Within DFT (LDA), InSbSe3 [R3m] (at 8 GPa) is found to have a V/N of 21.6 Å³ per atom.
Within PET-OMat-S (machine-learned potential), Ni₂NbSc [Pm, monoclinic] (uniaxial strain ε = +2.4% along [100]) is found to have a V/N of 15.5 Å³ per atom.
Within DFT-PBEsol, NbHfCaRbO₆ [F4̄3m, cubic] is found to have a V/N of 13.3 Å³ per atom.
Within MACE-MPA-0 (machine-learned potential), TaNbO5 [P2/m] (+1.5% biaxial strain in the (001) plane) (remark: doubtful: it relaxed to a cell whose proportions differ from the given one's by over 8%) is found to have a V/N of 17.9 Å³ per atom.
AlB₂N₃ [C2/m, monoclinic] was studied in rev-vdW-DF2, where its V/N equals 10.4 Å³ per atom.
Measurements on unstrained NiSi2 (Fm-3m) find a volume of 13.17 Å³/atom (diffraction). Within MACE-MPA-0 (machine-learned potential), nickel disilicide [I4/mcm, tetragonal] (+1.6% isotropic strain within the (001) plane) is found to have a V/N of 12.9 Å³ per atom.
TaNbO4 [Pmmm] was studied in DFT (r2SCAN), where its V/N equals 11.8 Å³ per atom.
Within MACE-MPA-0 (machine-learned potential), ZnPbSSe [Pmm2, orthorhombic] is found to have a V/N of 26.8 Å³ per atom.
Within CHGNet 0.3.0 (machine-learned potential), HgCd₅Se₃Te₃ [Cm, monoclinic] (uniaxial strain ε = +1% along [100]) is found to have a V/N of 33.2 Å³ per atom.
3R-MoSSe [R3m, rhombohedral] was studied in GFN1-xTB (tight binding) (remark: doubtful: it relaxed to a cell whose proportions differ from the given one's by over 8%), where its V/N equals 18.8 Å³ per atom.
WV₂TiN₄ [Pmm2, orthorhombic] (-1.6% isotropic strain within the (001) plane) was studied in GFN1-xTB (tight binding), where its V/N equals 7.9 Å³ per atom.
Ga3Al5As8 [P3m1] (P3m1 order with 25% unlike pairs) was studied in GFN1-xTB (tight binding), where its V/N equals 22.5 Å³ per atom.
As measured, Sb2O5 (C2/c) at ambient pressure has a volume of 11.37 Å³/atom (diffraction). Within DFT-PBEsol, antimonic oxide [P2₁/c, monoclinic] (under 5 GPa) is found to have a V/N of 11.2 Å³ per atom.
SnSc₂MgO₆ [Imm2, orthorhombic] was studied in rigid-ion Morse (force field), where its V/N equals 12.0 Å³ per atom.
Within PET-MAD-S 1.6 (machine-learned potential), Al₂GaInN₄ [I4̄, tetragonal] is found to have a V/N of 11.8 Å³ per atom.
In experiments on unstrained MnTe (P63/mmc), the volume is 25.70 Å³/atom (300 K, diffraction). manganese monotelluride [Cmc2₁, orthorhombic] (uniaxial strain ε = +0.75% along [010]) was studied in PET-OMat-S (machine-learned potential), where its V/N equals 32.4 Å³ per atom.